{"compound": "PtS₂", "space_group": "P3̄m1, no. 164", "system": "biaxially strained by +2% in the (0001) plane", "method": "PBE+D3(BJ)", "E(ε) − E(0) [meV atom⁻¹]": 10.06, "direction-averaged in-plane stress σip (positive for tension) [GPa]": 4.751}
{"compound": "In₂GaN₂Sb", "space_group": "P3m1, no. 156", "method": "DFT-PBEsol", "formation energy [eV per atom]": -0.03}
{"compound": "Ti₂Mo₂C₃", "space_group": "R3m, no. 160", "method": "DFT-PBEsol", "density of states within about 0.2 eV of the Fermi energy [states/eV per atom]": 0.539}
{"compound": "ZrTi4Nb3N8", "space_group": "R3m", "method": "PET-OMAD-S (machine-learned potential)", "lowest optical phonon frequency at Γ (imaginary shown as negative) [cm^-1]": 76.40}
{"compound": "ordered Sn₀.₅Ge₀.₃Si₀.₂", "space_group": "Cm, no. 8", "system": "biaxially strained by +1% in the (001) plane", "method": "GFN1-xTB (tight binding)", "E(ε) − E(0) [meV atom⁻¹]": 1.611, "direction-averaged in-plane stress σip (positive for tension) [GPa]": 0.919}
{"compound": "NbWS₄", "space_group": "P3̄m1, no. 164", "method": "GFN1-xTB (tight binding)", "remark": "doubtful: it relaxed to a cell whose proportions differ from the given one's by over 8%", "volume per atom [Å3/atom]": 16.7}
{"compound": "ordered InP₀.₂₅As₀.₅Sb₀.₂₅", "space_group": "P3m1, no. 156", "method": "DFT (LDA)", "formation energy [eV per atom]": -0.15}
{"compound": "SnPt2S6", "space_group": "P-3m1", "system": "+2% biaxial strain in the (0001) plane", "method": "PBE+D3(BJ)", "E(ε) − E(0) [meV atom⁻¹]": 9.150, "direction-averaged in-plane stress σip (positive for tension) [GPa]": 3.820}
{"compound": "ordered W₀.₅Mo₀.₅S₁.₅Se₀.₅", "space_group": "Pm, no. 6", "method": "GFN1-xTB (tight binding)", "calculated electronic band gap [eV]": 1.20}
{"compound": "Rb₃K₂Fe₃O₆", "space_group": "I4̄2d, no. 122", "method": "PBE+U", "cell length a [Å]": 8.791, "c [Å]": 14.48}
{"compound": "Fe5Ni", "space_group": "C2/m", "system": "+2.4% uniaxial strain along [010], other dimensions held", "method": "DFT-PBEsol", "average nearest-neighbour interatomic distance [Å]": 2.449, "min. Fe–1NN distance [Å]": 2.447, "maximum first-shell Fe–neighbour separation r_max [Å]": 2.464}
{"compound": "KInHf₂O₆", "space_group": "P4/mmm, no. 123", "system": "at p = 7.5 GPa", "method": "DFT-r2SCAN", "cell length a [Å]": 4.006, "c [Å]": 8.007, "ρ [g/cm3]": 7.843, "average nearest-neighbour interatomic distance [Å]": 2.151, "min. In–1NN distance [Å]": 2.613, "maximum first-shell In–neighbour separation r_max [Å]": 2.833}
{"compound": "Ca3Ga8", "space_group": "Immm", "method": "DFT-r2SCAN", "volume per atom [Å3/atom]": 21.2}
{"compound": "ordered Sc₀.₂₅In₀.₅Al₀.₂₅N", "space_group": "P4̄2m, no. 111", "method": "DFT-PBE", "static k value": 12.0}
{"compound": "KO", "space_group": "P-62m", "method": "DFT-PBEsol", "lowest optical phonon frequency at Γ (imaginary shown as negative) [cm^-1]": 105.8, "average high-frequency dielectric constant": 2.622, "static refractive index n(0) averaged over directions": 1.619, "Δn (ne − no)": 0.068}
{"compound": "Mn₂ZnS₃", "space_group": "Immm, no. 71", "system": "uniaxially strained by +1.5% along [001]", "method": "DFT-PBEsol", "remark": "not the ground state", "density of states within about 0.2 eV of the Fermi energy [states/eV per atom]": 0.533, "electron spin polarization in an energy window around EF [%]": -17.73, "maximum spin magnetic moment on a single atom [μB]": 3.789, "E(ε) − E(0) [meV atom⁻¹]": 1.129, "uniaxial stress (tension positive) [GPa]": 1.551}
{"compound": "CoAg", "space_group": "Cmmm, no. 65", "method": "SevenNet-l3i5 (machine-learned potential)", "formation energy [eV per atom]": 0.26}
{"compound": "Fe₂PCl", "system": "sheet", "method": "DFT-PBE", "density of states within about 0.2 eV of the Fermi energy [states/eV per atom]": 0.564, "electron spin polarization in an energy window around EF [%]": -4.44, "maximum spin magnetic moment on a single atom [μB]": 2.549}
{"compound": "M'-YTaO₄", "method": "DFT-PBE", "shortest Ta–X distance (X any atom) [Å]": 1.886}
{"compound": "ordered Sc₀.₈In₀.₂N", "space_group": "Immm, no. 71", "system": "uniaxially strained by +1.2% along [001]", "method": "DFT-r2SCAN", "volume per atom [Å3/atom]": 11.8}
{"compound": "ZnSnPAs", "space_group": "I212121", "method": "DFT-PBEsol", "remark": "without LO-TO splitting", "ω_max(Γ) [cm^-1]": 323}
{"compound": "Y₃TaO₇", "space_group": "Cmcm, no. 63", "method": "DFT-PBE", "maximum first-shell Y–neighbour separation r_max [Å]": 2.627}
{"compound": "K₂Br₃", "space_group": "R3̄c, no. 167", "method": "PET-OMat-S (machine-learned potential)", "volume per atom [Å3/atom]": 40.1}
{"compound": "Tm2Y2Fe13B4", "space_group": "Cmmm", "method": "DFT-PBE", "cell length a [Å]": 12.19, "b lattice parameter [Å]": 12.22, "c [Å]": 3.953}
{"compound": "Mo₃ReS₈", "space_group": "P6̄m2, no. 187", "method": "GFN1-xTB (tight binding)", "remark": "doubtful: it relaxed to a cell whose proportions differ from the given one's by over 8%", "lowest optical phonon frequency at Γ (imaginary shown as negative) [cm^-1]": 11.38}
{"compound": "ordered W₀.₅Mo₀.₅", "space_group": "Cmme, no. 67", "system": "biaxially strained by -1.6% in the (001) plane", "method": "DFT-PBEsol", "remark": "doubtful", "E(ε) − E(0) [meV atom⁻¹]": 13.04}
{"compound": "ordered BaZr₀.₅Ti₀.₅O₃", "space_group": "R3̄m, no. 166", "system": "fixed Pb₂ZrTiO₆ cell", "method": "DFT-PBEsol", "average nearest-neighbour interatomic distance [Å]": 2.158, "mean bond length between the Ba site and its 3 nearest neighbours [Å]": 2.852}
{"compound": "wurtzite BP", "space_group": "P63mc", "method": "PET-OMAD-S (machine-learned potential)", "remark": "without LO-TO splitting", "ω_max(Γ) [cm^-1]": 788, "measured": "BP (zinc blende, F-43m): highest zone-centre phonon = 794 cm⁻¹ (300 K, Raman scattering)"}
{"compound": "SrZn₂N₂", "space_group": "P2/m, no. 10", "system": "uniaxially strained by -1.6% along [100]", "method": "PET-MAD-S 1.6 (machine-learned potential)", "E(ε) − E(0) [meV atom⁻¹]": 1.320, "uniaxial stress (tension positive) [GPa]": -1.788}
{"compound": "PdPtSn₈", "space_group": "C222, no. 21", "system": "uniaxially strained by +3% along [100]", "method": "DFT-r2SCAN", "uniaxial stress (tension positive) [GPa]": 2.492}
{"compound": "HfSiC2", "space_group": "P63mc", "method": "SevenNet-0 (machine-learned potential)", "remark": "without LO-TO splitting", "ω_max(Γ) [cm^-1]": 795}
{"compound": "BaI2", "space_group": "Fm-3m", "method": "PET-MAD-S 1.6 (machine-learned potential)", "compression modulus [GPa]": 21}